DFT results

According to r2SCAN meta-GGA, Ge3Si6C (Cm) (-1.5% strain applied along the [001] axis) has a frequency of the lowest Γ-point optical mode (negative values denote imaginary frequencies) of 103.7 cm-1.
At the DFT (PBEsol) level, MgS (P42/mnm) shows a mean clamped-ion dielectric constant of 3.970, a long-wavelength index of refraction (isotropic average) of 1.993 and a birefringence (n_e − n_o) of -0.004. Experimentally, MgS (B1, Fm-3m) has a refractive index of 2.271 (at 589 nm). Experimentally, MgS (rock-salt, Fm-3m) has an electronic permittivity of 5.11.
At the optB88-vdW level, H2HgF4 (C2/m) shows an E_form of -1.70 eV per atom.
According to r2SCAN meta-GGA, Tl2PdClBr3 (Amm2) has an effective mass of electrons of 0.75 m_e.
At the HSE06 hybrid DFT level, NaCl-type BaO ((001) plane strained biaxially by -1%) shows a calculated smallest valence-to-conduction band gap at the same k-point of 3.182 eV. As measured, unstrained BaO (NaCl type, Fm-3m) has a smallest direct gap of 3.98 eV (single crystal, 2 K, direct gap at X point).
At the DFT (PBEsol) level, NbCo5 (P-62m) shows an elastic stiffness c13 of 150.2 GPa, an elastic stiffness c33 of 453.3 GPa, an elastic stiffness c44 of 107.0 GPa, a largest local magnetic moment (spin contribution) of 0.980 μB, a Poisson's ratio (Voigt–Reuss–Hill average) of 0.310 and a v_L (polycrystal) of 6.333 km s⁻¹.
At the r2SCAN meta-GGA level, CaHOF (R3m) ((0001) plane strained biaxially by -0.8%) shows a strain energy per atom of 0.721 meV per atom and a mean in-plane stress (negative in compression) of -1.065 GPa.
At the r2SCAN+D3(BJ) level, Hf2TiS5Se (Cm) (+4.5% uniaxial strain along [100]) shows a calculated smallest valence-to-conduction band gap at the same k-point of 0.693 eV.
According to DFT (PBEsol), Ni5Al3 (Cmmm) has a density ρ of 6.860 g/cm³, a ⟨d_NN⟩ of 2.456 Å, a cell parameter a of 5.235 Å, a lattice parameter b of 10.39 Å, a lattice parameter c of 3.333 Å and a mean first-shell distance ⟨R⟩ for the Ni site of 2.596 Å. Measurements on it find a density of 6.7 g/cm³.
According to r2SCAN meta-GGA, CrSi2 (Fddd) (+2% biaxial strain in the (001) plane) has a calculated smallest valence-to-conduction band gap at the same k-point of 0.638 eV. Experimentally, unstrained CrSi2 (P6222) has a smallest direct gap of 0.67 eV (optical absorption).
According to r2SCAN meta-GGA, Y2In2GaN5 (R-3m) ((10-10) plane strained biaxially by -0.75%) has a frequency of the lowest Γ-point optical mode (negative values denote imaginary frequencies) of 43.30 cm-1.
At the r2SCAN meta-GGA level, Ba2MgB2S6 (C2/m) shows a mean clamped-ion dielectric constant of 4.685 and a long-wavelength index of refraction (isotropic average) of 2.164.
According to DFT-LDA, ZnGePAs (R3m) (pressure: 4 GPa) has an electronic density of states near the Fermi level (within about 0.2 eV) of 0.072 states/eV per atom.
According to r2SCAN meta-GGA, Al (Fm-3m) (-3.6% strain applied along the [111] axis) has a resistivity–mean free path product in the basal plane of 5.173 10⁻¹⁶ Ω m² and a ρλ figure of merit for c-axis transport of 5.827 10⁻¹⁶ Ω m².
At the r2SCAN meta-GGA level, Sr2InNbO6 (Fm-3m) shows a density ρ of 5.824 g/cm³, a ⟨d_NN⟩ of 2.170 Å, a cell parameter a of 8.175 Å and an In-site bond length averaged over the 6 nearest neighbours of 2.116 Å.
At the DFT-LDA level, CsC (P-62m) shows a calculated smallest valence-to-conduction band gap at the same k-point of 2.719 eV.
According to HSE06 hybrid DFT, Li2CaPbBr6 (R3) (remark: without LO-TO splitting) has a highest phonon wavenumber at q = 0 (without LO–TO splitting) of 227 cm-1.
According to OFR2, InAl3PSb3 (R3m) has a harmonic mean of the directional hole effective masses of 0.206 m_e.
According to r2SCAN meta-GGA, Ti2VSi3 (Amm2) ((100) plane strained biaxially by -1.6%) has a maximum first-shell bond length around titanium of 2.863 Å and a strain component in the direction normal to (100) of 1.595 %.
At the r2SCAN+D3(BJ) level, Te3SeO8 (Ama2) shows a frequency of the highest optical mode at Γ in the computed cell of 858.6 cm-1.
According to BEEF-vdW, Ge2Zn3O5 (Cm) (remark: doubtful) has a harmonic mean of the directional hole effective masses of 1.889 m_e.
At the r2SCAN+rVV10 level, Mg2AlNbO6 (Fm-3m) shows an E_form of -2.68 eV per atom.
According to r2SCAN meta-GGA, wurtzite CdO ((10-10) plane strained biaxially by +1.5%) (remark: without LO-TO splitting) has a highest phonon wavenumber at q = 0 (without LO–TO splitting) of 442 cm-1. In the lab, unstrained CdO (rocksalt, Fm-3m) shows a highest zone-centre phonon of 262 cm⁻¹ (infrared measurements).
According to LDA (VWN), Zr2Ti2GeSi (P4mm) ((001) plane strained biaxially by +2%) has an electronic density of states near the Fermi level (within about 0.2 eV) of 0.921 states/eV per atom.
According to DFT (PBEsol), FrInO2 (I-42d) has a volume per atom of 21.3 Å³ per atom.
At the DFT (PBEsol) level, MnO (P63mc) (constrained to the CdO lattice) shows a net magnetization of 2.50 Bohr magnetons per atom.
At the DFT-LDA level, AlSiTe3 (P-31m) shows a volume per atom of 27.8 Å³ per atom.
According to PET-MAD-S 1.6 (machine-learned potential), Cd2ZnSeTeS (Cc) has a bulk modulus B_0 of 51 GPa.
According to HSE06 hybrid DFT, Cs2NaInBr4 (P2/m) has a calculated E_g of 3.54 eV.
According to DD-PBE0, rhombohedral perovskite LaAlO3 (+2% strain applied along the [11-20] axis) has a calculated E_g of 5.44 eV. Measurements on unstrained LaAlO3 (R-3c) find a band gap of 5.6 eV (single crystal, optical measurement).
At the MS0 level, MgInAlO4 (R3m) (+1% strain applied along the [0001] axis) shows a strain energy per atom of 0.631 meV per atom and a uniaxial stress σ (positive in tension) of 2.100 GPa.
At the HSE06 hybrid DFT level, TaNi (P4/nmm) shows a volume per atom of 14.2 Å³ per atom.